First-principles data

CuPt-type InGaAs2 / HSE06 / calculated smallest direct gap 0.200 eV [measured: Ga0.5In0.5As (alloy, F-43m): band gap = 0.72 eV (polycrystal, 300 K, direct, n = 5e16 to 2.5e18 cm-3, photoconductivity)]
baddeleyite-type hafnium(IV) oxide, uniaxially strained by +3% along [100] / HSE06@PBE / calculated smallest direct gap 5.756 eV [measured: unstrained HfO2 (monoclinic, P21/c): smallest direct gap = 5.61 eV (powder, 300 K, diffuse reflectance)]